AMSET (on r²SCAN's bands) run on BaGe2PN5 [P212121] finished: electron drift mobility in the photodiode = 23.2 cm²/(V s), μ_p in the photodiode = 5.5 cm²/(V s)
r2SCAN run on Hf2Al5Si [P-4m2] finished: ΔH_f = -0.4 eV atom⁻¹
HSE06 run on HgGa2GeAs4 [I-42m] finished: theoretical E_gap = 0.4 eV
r²SCAN+rVV10 run on NaSbTe2 [R-3m], (10-14) surface finished: surface formation energy = 0.3 J/m2
r²SCAN+U run on MnAlNbO5 [P-1] finished: frequency of the lowest-lying optic mode at the zone centre = -57 cm⁻¹
r²SCAN+rVV10 run on NbSI₂ [P1] finished: cell volume per atom = 31 Å^3/atom
LDA run on orthorhombic Mo₂C finished: shear modulus μ = 166 GPa, elastic modulus = 428 GPa [experiment: shear modulus 139 GPa (ultrasonic pulse-echo), Young's modulus 351 GPa (ultrasonic pulse-echo)]
the Bethe-Salpeter equation (on r²SCAN's bands) run on Cs₆Ta₅ReOCl₄F₃₀ [P1] finished: BSE binding energy of the lowest singlet exciton = 3.100 eV, singlet–triplet exchange splitting of the lowest exciton = 586.1 meV, E(first non-dark singlet) − E(S_1) = 3073 meV
G0W0 with spin-orbit coupling run on thortveitite-type In2Ge2O7 [C2/m] finished: theoretical E_gap = 4.6 eV [experiment: band gap 4.43 eV]
r2SCAN run on PbSn2O6 [P321], (10-11) surface finished: surface formation energy = 1.3 J/m2
r2SCAN run on Sc₁₇CO₆N₁₀ [C2/m] finished: energy relative to the most stable decomposition products = 13 meV atom⁻¹, total DOS at the Fermi energy = 0.17 per eV per atom
r2SCAN run on La₄BiO₄I [Cmmm] finished: B_0 = 65 GPa
Boltzmann equation in r²SCAN+U run on CaCu₃O₄ [Pm-3n] (remark: without scattering by spins) finished: ratio of maximum to minimum directional lattice thermal conductivity at 300 K from the Boltzmann transport equation with r2SCAN+U = 1.00, lattice thermal conductivity along the least conductive direction at 300 K (BTE, r2SCAN+U) = 17.40 W m-1 K-1, κ_l,avg at T = 300 K from r²SCAN+U = 17.4 W m-1 K-1
anisotropic Eliashberg theory in r²SCAN run on Mg₅B₆O₂ [R-3m], spin-orbit: if heavy finished: T_c (anisotropic Eliashberg, r2SCAN, any SOC correction included) = 32.5 K
HSE06 run on Zn₂GeSiAs₄ [I-4] finished: theoretical smallest valence-to-conduction band separation at the same k-point = 1.47 eV, theoretical E_g^SOC = 1.34 eV, crystal density = 4.97 g cm⁻³, energy relative to the most stable decomposition products = 0 meV atom⁻¹
r2SCAN run on AlSBr [P2₁3] finished: shear modulus μ = 7 GPa, elastic modulus = 16 GPa
r2SCAN run on ZnSb3O8 [P-421m] finished: ΔH_f = -1.5 eV atom⁻¹
r2SCAN run on La₂RhSi₃ [P6/mmm] finished: shear modulus μ = 60 GPa, elastic modulus = 150 GPa
B3LYP run on Hg₃SnF₆ [C2/m] finished: total magnetic moment per atom = 0.0 μ_B/atom
r²SCAN+rVV10 run on Zr₃Nb₄In [P4/mmm] finished: ΔH_f = -0.1 eV atom⁻¹
HSEsol run on CuSi₂P₃ [Cmc2₁] finished: theoretical smallest valence-to-conduction band separation at the same k-point = 1.63 eV, crystal density = 3.34 g cm⁻³, energy relative to the most stable decomposition products = 8 meV atom⁻¹
r²SCAN, from the optical spectrum run on Zr₅Te₄ [I4/m] finished: Drude plasma frequency = 2.49 eV
r²SCAN+rVV10 run on (SOF₃)(BF₄) [R3m] finished: shear modulus μ = 7 GPa, elastic modulus = 18 GPa
TASK run on Ag2ZnSiTe4 [I-4] finished: theoretical TASK lowest direct band gap minus fundamental band gap = 0.00 eV